Calculated properties

GFN1-xTB (tight binding) run on Mo₃WS₈ (P6₃/mmc, #194) (remark: doubtful: it relaxed to a cell whose proportions differ from the given one's by over 8%) finished: K0 = 55 GPa
rVV10 run on Hg2Cd (I4/mmm) finished: calculated energy band gap = 0.00 eV
r2SCAN0 run on GaCaLiAs₂ (P3m1, #156), biaxial ε∥ = -3.6%, (0001) plane finished: calculated minimum direct band gap = 1.580 eV
PET-OMAD-S (machine-learned potential) run on L12 PdAu₃ (Pm3̄m, #221) finished: GH = 33.48 GPa, isotropic Young's modulus in the Voigt–Reuss–Hill (VRH) scheme = 94.32 GPa, C11 = 198.8 GPa, C12 = 157.9 GPa, C44 = 46.56 GPa, Hill-averaged Poisson ratio = 0.408
PBEsol run on SnTi₂BaO₆ (P4/mmm, #123), using the PbTi₂SnO₆ cell parameters finished: average distance from each atom to its closest neighbor = 2.108 Å, mean distance between the barium site and the 12 closest atoms = 2.783 Å
r2SCAN run on Ti2ZrSe6, sheet finished: electron work function = 5.39 eV
rSCAN run on cubic perovskite PbCsBr₃, [110] axis strained uniaxially by +2.4% finished: reciprocal of the direction-averaged inverse hole effective mass = 0.199 mₑ; vs experiment: unstrained PbCsBr3 (Pnma): hole mass = 0.26 m_e (angle-resolved photoelectron spectroscopy)
mBJ run on TaBiBa₂O₆ (Pmm2, #25) finished: conduction-band effective mass = 1.44 mₑ
r2SCAN+rVV10 run on Zr₄HfCN₄ (R3̄m, #166), [0001] axis strained uniaxially by +4.5% finished: calculated energy band gap = 0.00 eV
PBE run on W2HfSnTe8 (C2/m) finished: formation enthalpy = -0.13 eV atom⁻¹
MACE-MPA-0 (machine-learned potential) run on PtCo₂Si₆ (Immm, #71) finished: K0 = 162 GPa
LDA run on Sn₄Ge₇Si (P3m1, #156), biaxial ε∥ = +0.8%, (0001) plane (remark: doubtful) finished: strain energy = 1.274 meV atom⁻¹
PET-MAD-S 1.6 (machine-learned potential) run on SnPbSeTe (P4/mmm, #123), shear strain of +2.4% between the [110] and [001] directions finished: strain energy = 0.578 meV atom⁻¹, shear stress component = 0.260 GPa
PBE run on Bi₂Co₂BaO (P4/mmm, #123), biaxial ε∥ = -2.25%, (001) plane finished: magnetic moment per atom = 0.55 μB per atom
PBEsol run on WMoN2 (P-3m1), +2.4% biaxial strain in the (0001) plane, other dimensions held finished: density of states within about 0.2 eV of the Fermi energy = 0.453 states/eV per atom, mean Fermi speed = 7.061 10⁵ m/s, strain energy = 29.66 meV atom⁻¹, average in-plane normal stress (+ tensile, − compressive) = 18.75 GPa
LDA run on Ba2PdO3 (Immm), +3% biaxial strain in the (001) plane, other dimensions held finished: density of states within about 0.2 eV of the Fermi energy = 0.190 states/eV per atom, strain energy = 22.84 meV atom⁻¹, average in-plane normal stress (+ tensile, − compressive) = 6.691 GPa
LDA run on Al₃Ga₃N₂P₄ (Cm, #8), biaxial ε∥ = +1.6%, (010) plane finished: longest P bond length in the first coordination shell = 2.465 Å, out-of-plane strain ε⊥ for the (010) orientation = -1.000 %
PET-OMat-S+D3(BJ) (machine-learned potential) run on HfNI, sheet finished: lowest Γ-point phonon frequency excluding acoustic modes (imaginary reported as negative) = 61.07 cm⁻¹
PBE run on TiSiO₄ (Cmmm, #65), biaxial ε∥ = -1%, (001) plane finished: lowest Γ-point phonon frequency excluding acoustic modes (imaginary reported as negative) = 66.58 cm⁻¹
MACE-MPA-0 (machine-learned potential) run on LaRuBi₂O₆ (R3, #146) finished: formation enthalpy = -1.72 eV atom⁻¹
LDA run on stannite Cu2HgSiTe4 (I-42m), -3.6% biaxial strain in the (001) plane finished: volume per atom = 26.6 A^3/atom
PBEsol run on Heusler GaMnCo₂ (Fm3̄m, #225), [110] axis strained uniaxially by +4.5% finished: volume per atom = 11.4 A^3/atom
PBE run on Ga₁₆Co₆RuTa₆ (Fm3̄m, #225) finished: magnetic moment per atom = 0.00 μB per atom
r2SCAN run on InGaAlP3 (Cm), Cm order with 71% unlike pairs finished: calculated energy band gap = 1.88 eV
PBEsol run on W2SnGeO8 (Cmm2) finished: formation enthalpy = -1.81 eV atom⁻¹
PBE run on Pb₂PH (P3m1, #156) finished: calculated energy band gap = 0.00 eV
PBEsol run on TaZrC₂ (R3̄m, #166), uniaxial ε_[0001] = +2.4%, ε⊥ = 0 finished: density of states within about 0.2 eV of the Fermi energy = 0.290 states/eV per atom, mean Fermi speed = 7.196 10⁵ m/s, strain energy = 10.56 meV atom⁻¹, longitudinal stress in uniaxial tension (+) or compression (−) = 12.09 GPa
r2SCAN run on MnBi (P63/mmc), -1.2% biaxial strain in the (0001) plane finished: magnetic moment per atom = 1.83 μB per atom; vs experiment: unstrained MnBi (low-temperature phase, P63/mmc): saturation moment per atom = 1.98 μB
PBEsol run on PdFe₃N (Pm3̄m, #221) finished: C44 = 88.96 GPa, maximum atom-resolved spin moment = 2.504 Bohr magnetons, Hill-averaged Poisson ratio = 0.303, polycrystalline P-wave velocity = 6.316 km/s, polycrystalline shear wave velocity = 3.359 km/s, θD from elastic constants = 502.8 K
LDA run on Cr₂CuAgSe₄ (Cm, #8), biaxial ε∥ = +1%, (001) plane finished: magnetic moment per atom = 0.75 μB per atom
PBE run on hexagonal MgCsCl₃ (P6₃/mmc, #194) finished: volume per atom = 30.0 A^3/atom
r2SCAN run on Hf₂GeSiSe₂ (P4̄m2, #115) finished: volume per atom = 18.5 A^3/atom